DFT-LDA predicts that an isolated sheet of LaFI2 (bilayer, parallel stacking, I over La) has an ionization energy of 6.68 eV.

LAK predicts that LiNi3 [Pm-3m, No. 221] has a net magnetic moment of 0.41 μB/atom.

r²SCAN gives Ag3Pt [Pm-3m, No. 221] a lattice constant a of 4.055 Å, a density of 12.91 g/cm³, a mean distance to the nearest neighbour of 2.868 Å and a mean distance from Ag to its 12 nearest neighbours of 2.868 Å.

PET-OMAD-S (machine-learned potential) predicts that ordered Ta2.5Nb2.5Ru [P2/m, No. 10] (SL with (m, n) = (1, 1)) has a shear modulus (Hill average) of 59.47 GPa, a Young's modulus (Hill average) of 161.4 GPa, a Poisson's ratio (Hill average) of 0.357, a longitudinal speed of sound in a polycrystal of 4.552 km/s, a transverse speed of sound in a polycrystal of 2.146 km/s and an elastic Debye temperature of 280.5 K.

GGA-PBEsol gives Sn2Cr3V3 [R-3, No. 148] (SL with (m, n) = (2, 2)) a density of states within about 0.4 eV of the Fermi level of 0.743 states/eV per atom.

DFT-LDA gives NbB2 [R-3m, No. 166] a density of states within about 0.4 eV of the Fermi level of 0.151 states/eV per atom.

GGA-PBEsol predicts that ordered CuIn0.5Al0.5STe [P1, No. 1] has a formation energy of -0.43 eV/atom.

HISS+SOC predicts that SnZrS2Te2 [Cm, No. 8] has a density of states within about 0.4 eV of the Fermi level of 0.197 states/eV per atom.

r²SCAN+rVV10 predicts that ordered K0.5Na0.5NbO3 [P4mm, No. 99] (SL with (m, n) = (1, 1)) has a median energy of the optical transitions of 6.035 eV.

GGA-PBEsol predicts that MgLa2CoCd [P4/mmm] has a volume of 26.3 Å³/atom.

MACE-MPA-0 (machine-learned potential) predicts that ordered ScPtPdZn0.5Cd0.5 [P-4m2, No. 115] (SL with (m, n) = (1, 1)) has a formation energy of -0.86 eV/atom.

r²SCAN gives HgCN2 [R-3m, No. 166] (remark: doubtful) a hole mass (harmonic mean over directions) of 0.683 m_e.

SevenNet-0 (machine-learned potential) predicts that NbInO4 [P21212, No. 18] has a volume of 12.7 Å³/atom. In experiments on NbInO4 (P2/c), the volume is 11.96 Å³/atom (diffraction).

rVV10 gives NbTe2 [P-6m2, No. 187] a volume of 27.8 Å³/atom. In experiments on NbTe2 (C2/m), the volume is 26.20 Å³/atom (diffraction).

r²SCAN gives TaN [P63/mmc, No. 194] a volume of 10.6 Å³/atom. Measurements on it find a volume of 9.89 Å³/atom (diffraction).

r²SCAN gives AgRh2 [P-3m1, No. 164] a volume of 14.8 Å³/atom.